DFT results

Within HSE, Re<sub>Nb</sub> in Ba<sub>3</sub>SrNb<sub>2</sub>O<sub>9</sub> in P-3m1 (x_Re = 25%) is found to have a calculated widest gap near the Fermi level of 1.880 eV, a calculated gap between filled and empty levels of 0.645 eV, a net spin moment of the cell of 1.998 μB and a largest spin moment on one atom of 1.563 μB.
Within HSE, double perovskite Bi<sub>2</sub>MnNiO<sub>6</sub> in P2<sub>1</sub>/c is found to have a calculated widest gap near the Fermi level of 2.126 eV, a calculated gap between filled and empty levels of 2.126 eV and a largest spin moment on one atom of 2.817 μB.
F<sub>i</sub><sup>0</sup> in Cd<sub>6</sub>Se<sub>5</sub>Te in Pmm2 (24-atom host supercell) was studied in r²SCAN, where its calculated widest gap near the Fermi level equals 0.992 eV and its calculated gap between filled and empty levels equals 0.000 eV.
Within GGA-PBEsol, Sb<sub>P</sub> in WZ indium monophosphide (x_Sb = 5.56%) is found to have a calculated widest gap near the Fermi level of 0.483 eV and a calculated gap between filled and empty levels of 0.483 eV. In experiments on InP (P63mc), the band gap is 1.42 eV (nanostructure, 300 K, photoluminescence).
Within GGA-PBEsol, Sc2PbZrO6 in Pmn21 is found to have a calculated widest gap near the Fermi level of 2.970 eV and a calculated gap between filled and empty levels of 2.970 eV.
tantalum(IV) chloride (TaCl<sub>4</sub>) in C2/m was studied in GW (G0W0@HSE06), where its calculated widest gap near the Fermi level equals 3.025 eV and its calculated gap between filled and empty levels equals 3.025 eV.
Within HSE06+D3(BJ), YHBr2 in R3m is found to have a calculated widest gap near the Fermi level of 4.596 eV and a calculated gap between filled and empty levels of 4.596 eV.
wurtzite cadmium(II) telluride was studied in r²SCAN, where its calculated widest gap near the Fermi level equals 1.212 eV and its calculated gap between filled and empty levels equals 1.212 eV. As measured, CdTe (P63mc) has a band gap of 1.47 eV (film, UV-Vis absorption).
Within HSE, CoCNO2H5Cl2 in C2/c is found to have a calculated widest gap near the Fermi level of 4.372 eV, a calculated gap between filled and empty levels of 4.372 eV and a largest spin moment on one atom of 2.668 μB.
Mg<sub>Sc</sub> in ScGaAlN<sub>3</sub> in Cmc2<sub>1</sub> (site fraction 1/4) was studied in r2SCAN+D3(BJ)-ATM (remark: doubtful: the moment doesn't fit the electron count, so bands are partly filled on this k-mesh), where its calculated widest gap near the Fermi level equals 3.368 eV and its calculated gap between filled and empty levels equals 0.000 eV.
V<sub>Te</sub><sup>0</sup> (site 1 of 3) in Sb<sub>2</sub>SeTe<sub>2</sub> in P-1 (30-atom host supercell) was studied in PBE0 (remark: doubtful), where its calculated widest gap near the Fermi level equals 0.980 eV and its calculated gap between filled and empty levels equals 0.980 eV. As measured, undoped Sb2SeTe2 (alloy, R-3m) has a band gap of 0.24 eV (300 K, infrared transmission).
Within DD-r2SCANH, Te<sub>Si</sub> (site 1 of 2) in silicon(IV) oxide (SiO<sub>2</sub>) in P2<sub>1</sub>2<sub>1</sub>2<sub>1</sub> (site fraction 1/8) is found to have a calculated widest gap near the Fermi level of 7.858 eV and a calculated gap between filled and empty levels of 7.858 eV. When undoped SiO2 (hexagonal, P3121) is measured, the band gap is 8.9 eV (direct).
Within HSE, P<sub>As</sub><sup>0</sup> (site 4 of 5) in In<sub>2</sub>Ga<sub>5</sub>P<sub>2</sub>As<sub>5</sub> in Imm2 (28-atom host supercell) is found to have a calculated widest gap near the Fermi level of 1.211 eV and a calculated gap between filled and empty levels of 1.211 eV.
Within HSE, a neutral Al vacancy (6-fold site) in Al2S3 in C2/m (60-atom cell) is found to have a calculated widest gap near the Fermi level of 1.950 eV, a calculated gap between filled and empty levels of 0.000 eV, a net spin moment of the cell of 3 μB and a largest spin moment on one atom of 0.449 μB. Measurements on undoped Al2S3 (α, P61) find a band gap of 4.1 eV (300 K).
Within r²SCAN, Na<sub>Ca</sub> (site 2 of 2) in CaBiO<sub>3</sub> in R3 (x_Na = 12.5%) is found to have a calculated widest gap near the Fermi level of 1.948 eV and a calculated gap between filled and empty levels of 0.000 eV.
Se<sub>i</sub><sup>0</sup> in CsKSeF<sub>6</sub> in P312 (27-atom host supercell) was studied in DD-r2SCANH (remark: doubtful), where its calculated widest gap near the Fermi level equals 4.884 eV.
Sc<sub>Ga</sub> in zinc-blende gallium mononitride in F-43m (site fraction 1/16) was studied in DD-r2SCANH, where its calculated widest gap near the Fermi level equals 3.502 eV and its calculated gap between filled and empty levels equals 3.502 eV. In experiments on undoped GaN (zincblende, F-43m), the band gap is 3.3 eV (0 K, direct).
Within HLE17, polonium(IV) iodide (PoI<sub>4</sub>) in C2/c is found to have a calculated widest gap near the Fermi level of 1.725 eV and a calculated gap between filled and empty levels of 1.725 eV.
Na<sub>Mg</sub> (site 1 of 2) in Mg<sub>3</sub>In<sub>2</sub>Ge<sub>3</sub>N<sub>8</sub> in P-4 (site fraction 1/6) was studied in HSE, where its calculated widest gap near the Fermi level equals 1.757 eV, its calculated gap between filled and empty levels equals 1.757 eV, its net spin moment of the cell equals 1 μB and its largest spin moment on one atom equals 0.403 μB.
Cd<sub>Zn</sub> (site 2 of 2) in ordered ZnSn<sub>0.5</sub>Ge<sub>0.5</sub>P<sub>2</sub> in I-4 (site fraction 1/10) was studied in HSE, where its calculated widest gap near the Fermi level equals 1.923 eV and its calculated gap between filled and empty levels equals 1.923 eV.
Within vdW-DF3-opt1, Ba<sub>2</sub>AuO<sub>2</sub>I in R-3m is found to have a calculated widest gap near the Fermi level of 2.219 eV and a calculated gap between filled and empty levels of 2.219 eV.
Mn<sub>I</sub><sup>0</sup> in Mn<sub>2</sub>GeI<sub>6</sub> in P-31m (27-atom host supercell) was studied in r2SCAN+rVV10 (remark: not the ground state), where its calculated widest gap near the Fermi level equals 1.310 eV and its calculated gap between filled and empty levels equals 1.310 eV.
Zn<sub>Te</sub><sup>0</sup> (site 2 of 6) in ordered Cd<sub>0.375</sub>Zn<sub>0.625</sub>Te in Pmm2 (32-atom host supercell) was studied in GGA-PBEsol (remark: doubtful), where its calculated widest gap near the Fermi level equals 0.411 eV.
P<sub>Ti</sub> in titanium(IV) oxide-II (site fraction 1/16) was studied in HSE, where its calculated widest gap near the Fermi level equals 3.820 eV and its calculated gap between filled and empty levels equals 0.000 eV. Measurements on TiO2 (Pbcn) find a band gap of 3.18 eV (powder, nanostructure, valence-loss EELS and UV-VIS diffuse reflectance).
Si<sub>Al</sub> (site 1 of 2) in InAl<sub>2</sub>BP<sub>4</sub> in R3m (site fraction 1/8) was studied in vdW-DF-cx, where its calculated widest gap near the Fermi level equals 0.445 eV and its calculated gap between filled and empty levels equals 0.000 eV.
S<sub>I</sub> in BeZnI<sub>4</sub> in C2 (site fraction 1/24) was studied in HSE06+D3, where its calculated widest gap near the Fermi level equals 2.453 eV, its calculated gap between filled and empty levels equals 1.635 eV, its net spin moment of the cell equals 1 μB and its largest spin moment on one atom equals 0.472 μB.
Bi substituting for Ge in CdGeO3 perovskite in Pnma (1 in 8) was studied in DD-r2SCANH, where its calculated widest gap near the Fermi level equals 1.234 eV, its calculated gap between filled and empty levels equals 1.075 eV, its net spin moment of the cell equals 1 μB and its largest spin moment on one atom equals 0.175 μB.
In<sub>2</sub>Ga<sub>3</sub>AlAs<sub>6</sub> in P2 was studied in r2SCAN+D3(BJ), where its calculated widest gap near the Fermi level equals 0.736 eV and its calculated gap between filled and empty levels equals 0.736 eV.
P substituting for As in BaTiAs2O8 in P-3 (1 in 6) was studied in HSE, where its calculated widest gap near the Fermi level equals 4.599 eV and its calculated gap between filled and empty levels equals 4.599 eV.
InAl<sub>5</sub>Sb<sub>6</sub> in Pm was studied in PBEsol+D3(BJ), where its calculated widest gap near the Fermi level equals 1.103 eV and its calculated gap between filled and empty levels equals 1.103 eV.
Cs2MgH4 in I4/mmm was studied in r2SCANh, where its calculated widest gap near the Fermi level equals 4.127 eV and its calculated gap between filled and empty levels equals 4.127 eV.
Si substituting for Ge in GeSb2Te4 in R3m (1 in 4) was studied in rev-vdW-DF2, where its calculated widest gap near the Fermi level equals 0.209 eV and its calculated gap between filled and empty levels equals 0.209 eV.